First-principles data

When SnWO5 [I4mm] is calculated with DFT-LDA, the average volume per atom is 18.5 Å³/atom.
We ran PBE+D3(BJ) on TiSnS4 [P-3m1] (+2.4% (0001) biaxial strain, out-of-plane dimension fixed) (remark: without LO-TO splitting) and found that its maximum zone-center phonon frequency (no LO-TO splitting) is 355 cm⁻¹.
We ran AM05 on rocksalt hafnium nitride and found that its density of states N(E) averaged over approximately EF ± 0.2 eV is 0.292 states/eV per atom and its average Fermi velocity is 11.27 10⁵ m/s.
We ran MS2 on ZrHfO4 [Pnc2] (remark: doubtful: it includes the strain energy of another functional's geometry) and found that its formation energy is -3.51 eV per atom.
When YAg2 [I4/mmm] (shear strain of +1.5% between the [110] and [001] directions) is calculated with AM05, the theoretical band gap Eg is 0.00 eV.
When ZrNbN2 [P4/mmm] (+2% strain along [001], no Poisson relaxation) is calculated with DFT (PBEsol), the density of states N(E) averaged over approximately EF ± 0.2 eV is 0.438 states/eV per atom and the axial stress under uniaxial loading (tensile positive) is 11.41 GPa.
We ran Stillinger-Weber (force field) on Hg3STe2 [P3m1] and found that its average volume per atom is 30.5 Å³/atom.
When CsHgIBr2 [P4/mmm] is calculated with DFT (r2SCAN), the formation energy is -1.19 eV per atom.
We ran DFT (PBE) on MgCd2Cu3O6 [P3m1] and found that its density of states N(E) averaged over approximately EF ± 0.4 eV is 0.572 states/eV per atom, its DOS spin polarization near EF is -9.78 % and its maximum site-projected spin moment is 0.183 μB.
When tetragonal silver indium sulfide (-3% (110) biaxial strain) is calculated with optB88-vdW, the strain-induced change in total energy is 10.23 meV/atom and the mean in-plane stress σ∥ (positive = tensile) is -2.155 GPa.
We ran DFT (PBEsol) on HfSnSi2O8 [I-4m2] (+2% (110) biaxial strain) and found that its average volume per atom is 10.9 Å³/atom.
We ran DFT (PBE) on PbCd3Se2Te2 [Pm] and found that its unit-cell parameter a is 7.823 Å, its unit-cell parameter b is 4.600 Å, its c-axis length is 15.79 Å, its calculated density is 5.633 g/cm^3, its avg. NN distance rNN is 2.772 Å and its β angle of the conventional unit cell is 96.65 °.
When SrCaTa2O6 [Amm2] is calculated with DFT (PBEsol), the average volume per atom is 12.0 Å³/atom.
When Sb2MnFeO6 [R3] is calculated with PET-OMat-S (machine-learned potential) (remark: not the ground state), the lowest q = 0 optical phonon frequency ν_opt (minus sign if imaginary) is -329.9 cm⁻¹.
When NaBiZr2O6 [P4/mmm] is calculated with MACE-MPA-0+D3(BJ) (machine-learned potential), the average volume per atom is 14.2 Å³/atom.
We ran HSEsol+SOC on SrCdO2 [P4/mmm] (cell parameters taken from CaCdO2) and found that its theoretical lowest direct bandgap is 2.282 eV.
When ZrPt3Si3Ge [Pm] (-2% (001) biaxial strain) is calculated with LAK, the density of states N(E) averaged over approximately EF ± 0.2 eV is 0.434 states/eV per atom.
We ran DFT (r2SCAN) on SrCd [Pm-3m] (remark: doubtful) and found that its average volume per atom is 33.0 Å³/atom. Measurements on SrCd (Pm-3m) find a volume of 32.07 Å³/atom (diffraction).
When anatase-type zirconia is calculated with TASK, the theoretical band gap Eg is 5.21 eV. When ZrO2 (phase not stated) is measured, the band gap is 5.8 eV (gate oxide).
When Cd3SeTe2 [P3m1] is calculated with GW (G0W0 from PBE), the theoretical lowest direct bandgap is 0.981 eV.
We ran DFT (PBEsol) on In3BP4 [P-43m] (P = 1 GPa) and found that its electron effective mass m* is 0.27 m₀.
We ran GLLB-SC on WMo3Te8 [Pmm2] (remark: doubtful) and found that its electron effective mass m* is 0.52 m₀.
We ran DFT (PBE) on Al4PAs2Sb [Pmm2] and found that its average volume per atom is 24.3 Å³/atom.
We ran DFT (PBEsol) on Cu2CaSnSe4 [I-42m] and found that its compression modulus is 55 GPa.